DFT results

| Formula | Space group | Case | Theory | Result | expt. |
|---|---|---|---|---|---|
| HfZrWMo3 | R3m | - | PBEsol | lattice constant a 5.307 Å; lattice constant c 13.10 Å | - |
| Zr2Mo2S7Br | P3m1 | intermediate pair | PBE+D3(BJ) | lattice constant a 6.709 Å; lattice constant c 12.17 Å; shortest distance between the two Br atoms 4.650 Å | - |
| indium aluminum nitride In7AlN8 | Pm | Ga_In center (site 2 of 7), 1-in-14 replacement | PBE | lattice constant a 6.070 Å; lattice constant b 3.495 Å; lattice constant c 11.34 Å; mean distance from the doped site to its 4 nearest neighbours 2.009 Å; change in volume per atom -1.922 % | - |
| Ta3Ag intermetallic | Pm-3n | - | PBEsol | lattice constant a 5.181 Å | - |
| Mg4Se3S | Pm-3m | Cl substituting for S, 1 in 4 | PBE | lattice constant a 5.471 Å; mean distance from the doped site to its 6 nearest neighbours 2.907 Å; change in volume per atom 1.808 % | - |
| Ga2PAs | Cm | - | r2SCAN | lattice constant a 13.03 Å; lattice constant b 3.930 Å; lattice constant c 6.807 Å; β of the conventional cell 100.0 ° | - |
| RuCu3Al8 | C222 | Li substituting for Cu (site 2 of 3), 1 in 9 | LDA | lattice constant a 4.893 Å; lattice constant b 8.368 Å; lattice constant c 8.512 Å; mean distance from the doped site to its 10 nearest neighbours 2.569 Å; change in volume per atom 0.525 % | - |
| Hf2Ti2CN3 | R-3m | - | PBEsol | lattice constant a 3.107 Å; lattice constant c 30.24 Å | - |
| wurtzite InAs | - | S_As center, -2% biaxial strain in the (0001) plane, 1/18 doping | PBEsol | lattice constant a 4.213 Å; lattice constant c 7.130 Å; mean distance from the doped site to its 4 nearest neighbours 2.623 Å; change in volume per atom -0.329 % | - |
| tungsten molybdenum oxide WMoO4 | Cm | - | PBE+D3(BJ) | lattice constant a 10.09 Å; lattice constant b 2.824 Å; lattice constant c 4.892 Å; density 8.296 g/cm³; mean distance to the nearest neighbour 2.035 Å; β of the conventional cell 99.32 ° | - |
| MgGeO3 | R32 | - | PBE | lattice constant a 5.061 Å; lattice constant c 13.51 Å | - |
| Ti2SnGeO8 | Immm | - | PBEsol | lattice constant a 5.968 Å; lattice constant b 6.504 Å; lattice constant c 6.542 Å; density 5.429 g/cm³; mean distance to the nearest neighbour 1.927 Å; shortest distance between two atoms 1.884 Å | - |
| MgZn2O3 | Cmc21 | - | PBEsol | lattice constant a 9.739 Å; lattice constant b 5.623 Å; lattice constant c 5.196 Å | - |
| Ca3In2As4 | Pnnm | - | PBEsol | lattice constant a 6.517 Å; lattice constant b 16.04 Å; lattice constant c 4.326 Å | a = 6.595 Å (crystal structure determination, on the paper's own axes) |
| sodium indium telluride NaInTe2 | I4/mcm | - | PBEsol | lattice constant a 8.220 Å; lattice constant c 7.124 Å; density 5.422 g/cm³; mean distance to the nearest neighbour 2.988 Å; mean distance from Na to its 10 nearest neighbours 3.499 Å | a = 8.33, c = 7.27 Å |
| vanadium rhenium silicide VReSi4 | - | (100)-oriented film, thickness ≈ 8 Å, indexed as {001} in the underlying tetragonal cell | PBEsol | lattice constant a 3.133 Å; lattice constant b 6.299 Å; mean distance to the nearest neighbour 2.503 Å; height between the outermost atoms 6.317 Å | - |